Computed values

LiBaSr2Sc2GaAs2O5 in Imma; HSE06; calculated minimum direct band gap: 2.12 eV
La12Ni7 in Im-3, double counting: fixed, bands: pbesol, kelvin: 600; PBEsol+DMFT at 600 K with a fixed double counting, paramagnetic; DMFT spectral gap in the paramagnetic state: 0.0 eV; DMFT quasiparticle mass enhancement m*/mb: 1.07; linear specific-heat coefficient γ (DMFT, per f.u.): 53.1 mJ/(mol K²); largest long-lived local moment along one axis in paramagnetic DMFT: 0.10 Bohr magnetons; largest DMFT instantaneous local moment m_inst along the spin quantisation axis: 1.02 Bohr magnetons
α-Fe2O3 in R-3c; r2SCAN+U; mass density: 5.23 g/cc; energy above the lowest-energy combination of other phases: -77 meV per atom [expt.: density = 5.24 g/cm³ (α, mineral)]
NbVS4 in Pmma; HSE06+D3; formation energy per atom: -1.10 eV/atom
Ba4Zn5Ge29 in F-43m; r2SCAN; magnetic moment per atom: 0.04 Bohr magnetons per atom
ZnScO in P4/mmm; r2SCAN; formation energy per atom: -1.93 eV/atom
Ag3RuCl6 in C2; r2SCAN+rVV10; mass density: 4.70 g/cc; energy above the lowest-energy combination of other phases: 21 meV per atom; cohesive energy: 3.12 eV/atom
La4CuP4O in C2/m; r2SCAN+rVV10; formation energy per atom: -1.80 eV/atom
CrGa4Ge in I4/mcm; r2SCAN; magnetic moment per atom: 0.00 Bohr magnetons per atom
aluminum phosphide in P42/mnm; r2SCAN+rVV10; average volume per atom: 21.4 A^3/atom
K2Ba(O2)2 in I4/mmm; HSE06; calculated minimum direct band gap: 1.44 eV; calculated E_gap with SO coupling: 1.22 eV
InSbO3 in C2/c; r2SCAN+rVV10; magnetic moment per atom: 0.00 Bohr magnetons per atom
Zn8Se7S in C2; HSE06; mass density: 5.06 g/cc; energy above the lowest-energy combination of other phases: 4 meV per atom
Sr2CoRuO6 in C2/m; r2SCAN+U; maximum magnetic moment on an individual atom: 2.92 Bohr magnetons; magnetization: 0.00 T
NiPd2O3 in C2/c; r2SCAN+U; formation energy per atom: -0.81 eV/atom
BeB2C2 in Pnnm; r2SCAN; magnetic moment per atom: 0.00 Bohr magnetons per atom
CuTiTeO5 in P-1; r2SCAN+rVV10; maximum magnetic moment on an individual atom: 0.61 Bohr magnetons; magnetization: 0.00 T; FM stabilisation energy against the most favourable competing order: -51 meV per magnetic atom
CaCu3GeTc3O12 in R-3; r2SCAN+U; average volume per atom: 10.3 A^3/atom
MgTiO2 in C2; r2SCAN+U; B0: 164 GPa
Sr3GaO2 in Pmmn; r2SCAN; formation energy per atom: -2.10 eV/atom
Ti4MnN2(023) surface in Cmcm; r2SCAN; work function φ: 3.95 eV
SnWO5 in Pnna; r2SCAN+rVV10; magnetic moment per atom: 0.00 Bohr magnetons per atom
Ti5Fe3C in P4/mmm; PBEsol; mass density: 6.20 g/cc; energy above the lowest-energy combination of other phases: 45 meV per atom; density of states at the Fermi level: 0.55 per eV per atom
NaMg4 in P-6; r2SCAN; average volume per atom: 25.5 A^3/atom
MgMnV(PO4)2F2 in P-1; r2SCAN+U; formation energy per atom: -2.70 eV/atom
Ta3Co5B2 in P4/mbm; r2SCAN; maximum magnetic moment on an individual atom: 1.23 Bohr magnetons; magnetization: 0.00 T; unsigned degree of spin polarisation at EF: 0.00 %; FM stabilisation energy against the most favourable competing order: -6 meV per magnetic atom
InGe in P21/m; r2SCAN; magnetic moment per atom: 0.00 Bohr magnetons per atom
anhydrous carnotite (KUVO6); HSE06; calculated minimum direct band gap: 3.84 eV
cobalt trifluoride in C2/c; HSE06; average volume per atom: 12.9 A^3/atom [expt.: CoF3 (R-3c): volume = 12.09 Å³/atom (diffraction)]
Ba2SmMgN3 in C2/m; r2SCAN; mass density: 6.24 g/cc; energy above the lowest-energy combination of other phases: 178 meV per atom
ScWAs3 in Cmc21; r2SCAN+rVV10; average volume per atom: 18.3 A^3/atom
Hf2MoMn3 in P63/mmc; r2SCAN; formation energy per atom: -0.15 eV/atom